Formula; Space group; System; expt.; Functional; Remark; Calculated min. direct gap [eV]
Ge3 Si1; P-4m2; -; -; MS2; -; 0.988
Cd1 Mg1 O4 Zn2; Pm; -; -; vdW-DF-C09; -; 0.861
magnesium niobate (MgNb2O6); Cmmm; -; MgNb2O6 (Pbcn): optical gap 4.2 eV (single crystal, 15 K, optical absorption edge); optB88-vdW; -; 2.154
Ga4 Se3 Te1; P3m1; uniaxial [11-20] strain of +2.4%; -; GW (G0W0 from PBEsol); doubtful: the step to a band edge, which was taken from another method's bands, may not hold here; 0.926
Al1 Ga1 In2 O6; P-6m2; -; -; MS2; -; 2.155
Na2CoGaO4; C2/m; +0.8% uniaxial strain along [010]; -; HSE03; -; 4.145
Li2 Na2 Nb1 O12 Ta3; R3; -; -; HSE06@PBE; -; 5.155
potassium zinc fluoride fluoroperovskite; -; uniaxial [001] strain of -1.6%; -; GW (G0W0 from PBE); -; 8.492
Lu2 O9 Sc3 Y1; P3m1; -1.5% equibiaxial strain in (0001); -; HSE06 hybrid DFT; -; 5.676
Ge3 N8 Si3; C2; uniaxial [001] strain of -2%; -; DFT-LDA; -; 3.071
Si3P4; P31c; -; -; GLLB-SC; -; 1.552
Pb5 Se1 Te4; I4/mmm; -; -; HSE06 hybrid DFT; -; 0.943
barium oxide (BaO); P4/nmm; lattice fixed to that of PbO; unstrained BaO (NaCl type, Fm-3m): smallest direct gap 3.98 eV (single crystal, 2 K, direct gap at X point); HSE06 hybrid DFT; -; 3.850
Ag1 Lu1 O12 V4; P-1; +1% equibiaxial strain in (001); -; PBE0; -; 3.592
As5 Ga6 P1; Cm; -2.25% biaxial (001) strain at constant perpendicular cell length; -; r²SCAN+D3(BJ); -; 1.180
H2 P1 Rb5; P4/mmm; -; -; DFT (PBE); -; 0.443
2H-silicon carbide; -; -; SiC (3C, F-43m): smallest direct gap 6.0 eV (298 K); DFT (PBE); -; 3.942
yttrium tantalate (YTaO4); P-4m2; external pressure of 2.5 GPa; YTaO4 (C2/c) at ambient pressure: band gap 5.0 eV (transmittance); GW (G0W0 from PBE); -; 4.168
Br5 Cl1 Ge1 Hg1; -; isolated sheet; -; HSE06@PBE; -; 2.547
delafossite ScCuO2; R-3m; -; optical gap 3.88 eV (3-layer polytype, powder, UV-vis absorption spectra); PBE0; -; 4.492
Sn2GeSi3N8; Pm; -; -; HSE06@PBE; -; 3.226
Se1 Te1 Zn2; P-4m2; -; ZnSe0.5Te0.5 (alloy, F-43m): band gap 2.12 eV; HSE06 hybrid DFT; -; 1.822
Ag1 Al2 Cu1 Se4; I-4; lattice fixed to that of AgCuGa2Se4; -; SCAN; -; 1.361
Ge1 In2 O7 Si1; Cm; -; -; DFT (PBEsol); -; 2.522